CrPSe3 (space group P2_1/m) by r2SCAN+rVV10 → maximum atomic magnetic moment μ_max 2.86 μ_B, saturation magnetic polarisation Js 0.31 T [experiment: CrPSe3 (C2/m): ordered moment 3.2 μB (for Cr, 25 K, neutron powder diffraction)]